Benchmark for C8H7Co2O6P (Cc)

Volume: expt.: 9.93 Å³/atom (293 K, diffraction) | calculated: r²SCAN+rVV10 9.58 Å³/atom